Calculated properties

At the SevenNet-0 (machine-learned potential) level, Hf2RuAl3 in P63/mmc (remark: without LO-TO splitting) shows an ω_max(Γ) of 466 1/cm.
At the PET-OMat-S+D3(BJ) (machine-learned potential) level, PtTeSe4 in P-1 (remark: without LO-TO splitting) shows an ω_max(Γ) of 213 1/cm.
In the lab, FeIn2S4 (alloy, Fd-3m) shows a highest zone-centre phonon of 370 cm⁻¹ (Raman scattering). According to GGA-PBEsol, FeIn2S4 in I-42m (remark: without LO-TO splitting) has an ω_max(Γ) of 329 1/cm.
According to GGA-PBEsol, Cs2MnBr6 in Fm-3m, cubic (remark: without LO-TO splitting) has an ω_max(Γ) of 262 1/cm.
At the PET-OMat-S (machine-learned potential) level, CoPd3Ni3 in Imm2, orthorhombic (remark: without LO-TO splitting) shows an ω_max(Γ) of 243 1/cm.
At the r²SCAN level, La2RuFeSi4 in Amm2, orthorhombic (remark: without LO-TO splitting) shows an ω_max(Γ) of 444 1/cm.
At the GGA-PBEsol level, Zr5TiZn6 in Cmmm (remark: without LO-TO splitting) shows an ω_max(Γ) of 246 1/cm.
At the GGA-PBEsol level, Ca6PdAu5 in Cmmm, orthorhombic (remark: without LO-TO splitting) shows an ω_max(Γ) of 215 1/cm.